Crystal; Symmetry; Case; experimental value; Functional; Remark; Result
Cl2 F4 In1 Tl1; C2/m; -; -; GGA-PBEsol; -; bulk modulus K 22 GPa
Al1 Lu1 O8 Ta2; Imm2; -; -; HSE; -; lowest Γ-point phonon frequency excluding acoustic modes (imaginary reported as negative) 54.28 cm⁻¹
Br1 Lu1 Mo1 O4; P-1; +1.6% [001] uniaxial strain, lateral dimensions fixed; -; GGA-PBEsol; -; "energy relative to the unstrained structure 1.527 meV atom⁻¹; σ (uniaxial, tension positive) 1.767 GPa"
CsLiO; P4/nmm; -; -; PET-OMat-S (machine-learned potential); -; "single-crystal elastic constant C44 1.54 GPa; Hill-averaged Poisson ratio 0.226"
Au4 Ge1 Pd4; I4/mmm; -; -; r²SCAN; -; DOS within ~0.2 eV of EF 0.370 states/eV per atom
Au1 Cd1 Sn1; F-43m; -; -; r²SCAN; -; "ρ 10.11 g/cm³; average nearest-neighbor distance 2.837 Å; cell length a 6.552 Å; average of the 4 shortest interatomic distances from the Cd site 2.837 Å"
SnMoTe4; Cm; -; -; r²SCAN; doubtful: it includes the strain energy of another functional's geometry; enthalpy of formation -0.04 eV/atom
Ge2 Pt1 Zr1; P4/nmm; constrained to the ZrCoGe2 lattice; -; r²SCAN; -; ρ(300 K) 23.5 μΩ·cm
Ir1 Mo2 Ni1; Pmmm; -; -; BEEF-vdW; -; V/N 14.3 Å³ per atom
Cu2 Ta3; P-3m1; -; -; LAK; -; V/N 17.3 Å³ per atom
Ir1 La1 P2 Ru1; I-4m2; -; -; PET-OMAD-S (machine-learned potential); -; bulk modulus K 100 GPa
Bi3 Br2 I1 Sr6; C2/m; (001) biaxial strain, ε = +3%; -; DD-RSH-CAM; -; calculated direct gap Eg,dir 1.691 eV
S1 Se1 Ti1; P63mc; constrained to the SnSSe lattice; -; PBEsol+DMFT; -; "maximum long-time d-shell magnetic moment in the paramagnetic phase 0.040 Bohr magnetons; largest instantaneous d-electron local moment 1.420 Bohr magnetons"
Cu2 Mg1 Si2 Sr1; P-3m1; -; -; PET-OMAD-S (machine-learned potential); -; "isotropic shear modulus μ (Hill approximation) 47.04 GPa; Hill-averaged Young's modulus 115.1 GPa; single-crystal elastic constant C11 164.4 GPa; single-crystal elastic constant C12 41.95 GPa; single-crystal elastic constant C13 30.69 GPa; single-crystal elastic constant C33 105.9 GPa"
C1 Co2 Ru1 Sc1; P4/mmm; -; -; PET-OMat-S (machine-learned potential); -; lowest Γ-point phonon frequency excluding acoustic modes (imaginary reported as negative) 146.9 cm⁻¹
hcp Al; P63/mmc; -; Al (Fm-3m): density 2.6989 g/cm³ (293 K, 99.996% purity); r²SCAN; -; "cell length a 2.825 Å; cell length c 4.640 Å; ρ 2.795 g/cm³; average nearest-neighbor distance 2.825 Å; d_min(Al–first shell) 2.825 Å; d_max from Al to its first coordination shell 2.836 Å"
O6 Ru1 Sc1 Sr2; Fm-3m; -; O6 Ru1 Sc1 Sr2 (P21/c): ordered moment 1.97 μB (for Ru, 3 K, neutron powder diffraction); WC; not the ground state; "DOS within ~0.2 eV of EF 0.329 states/eV per atom; spin polarization near EF 25.51 %; maximum site-projected spin moment 1.464 Bohr magnetons"
ordered In0.75Al0.25P; Pm; -; -; GGA-PBEsol; -; V/N 24.0 Å³ per atom
Ni5 Zr1; Cmmm; -; -; EAM (force field); -; lowest Γ-point phonon frequency excluding acoustic modes (imaginary reported as negative) 128.3 cm⁻¹
Al1 Ba1 Sc1; P4/nmm; -; -; r²SCAN; -; V/N 33.3 Å³ per atom
chalcopyrite CuAlTe2; -; at 0.5 GPa; CuAlTe2 (I-42d) at ambient pressure: band gap 2.06 eV (approximate); DD-r²SCANH; -; calculated direct gap Eg,dir 2.250 eV
GaAlS2Se; Cm; -; -; GGA-PBEsol; -; "vt (polycrystal) 2.456 km/s; Debye temperature derived from elastic moduli 287.3 K"
Cu2 S3 Se1 Si1 Sr1; P1; (001) biaxial strain, ε = +0.8%; -; GGA-PBEsol; without LO-TO splitting; maximum zone-center phonon frequency (no LO-TO splitting) 487 cm⁻¹
O3 Te1; P6322; -; -; revPBE0; -; calculated direct gap Eg,dir 2.833 eV